CuBS2 in I-42d, -1% [110] uniaxial strain
functional: hybrid DFT (HSE06)
theoretical band gap: 2.83 eV
experiment: CuBS2 (I-42d): optical gap 3.61 eV (at an unstated temperature, by diffuse reflectance, on a powder)

Ba2ZnSi in R3m, constrained to the Ba2AuSi lattice
functional: DFT (PBEsol)
resistivity times mean free path, ρλ (in the basal plane): 29.05 10⁻¹⁶ Ω m²
resistivity times mean free path, ρλ (along c): 46.19 10⁻¹⁶ Ω m²

HfPtS2Se2 in P3m1
functional: rVV10
volume: 22.6 Å³/atom

Ti3VC2Ga2 in P3m1
functional: MACE-MPA-0 (machine-learned potential)
volume: 13.2 Å³/atom

Ir5RhSi4 in C2/m
functional: DFT (PBEsol)
remark: without LO-TO splitting
highest zone-center phonon frequency: 465 cm-1

HfCuAl in Immm
functional: hybrid DFT (HSE06)
remark: doubtful: it includes the strain energy of another functional's geometry
formation energy: -0.31 eV/atom

InAl3PAs3 in P3m1
functional: DFT (PBEsol)
theoretical band gap: 1.02 eV

Li2BaGeSe2S2 in Fmm2
functional: DFT (r2SCAN)
volume: 24.2 Å³/atom

Ge2SnS2Se in Cm
functional: HSEsol
theoretical band gap: 0.41 eV

VRh7 in Fm-3m
functional: GFN1-xTB (tight binding)
remark: without LO-TO splitting
highest zone-center phonon frequency: 242 cm-1

ordered LiTa0.5Nb0.5O3 in Amm2, (001) biaxial strain, ε = -0.5%
functional: DFT (PBEsol)
energy relative to the unstrained cell: 0.310 meV/atom
mean in-plane stress, positive in tension: -0.718 GPa

B2NP in P-4m2, +1% uniaxial strain along [001]
functional: HSE03
theoretical band gap: 1.19 eV

ordered PbSn0.5Si0.5As2 in I-4
functional: hybrid DFT (HSE06)
theoretical smallest direct gap: 0.623 eV
hole mass (harmonic mean over directions): 0.452 m_e

InAl4P2Sb3 in R3m
functional: PET-OMat-S (machine-learned potential)
shear modulus (Hill average): 27.55 GPa
Young's modulus (Hill average): 70.43 GPa
elastic constant C11: 89.79 GPa
elastic constant C12: 33.32 GPa
elastic constant C13: 29.98 GPa
elastic constant C33: 111.7 GPa

ordered Ta0.5Nb0.5SiP in P4mm
functional: PET-OMAD-S (machine-learned potential)
shear modulus (Hill average): 111.0 GPa
Young's modulus (Hill average): 273.5 GPa
elastic constant C11: 283.9 GPa
elastic constant C12: 112.9 GPa
elastic constant C13: 93.85 GPa
elastic constant C33: 368.6 GPa

HfTiMoCu in F-43m
functional: hybrid DFT (HSE06)
bulk modulus: 157 GPa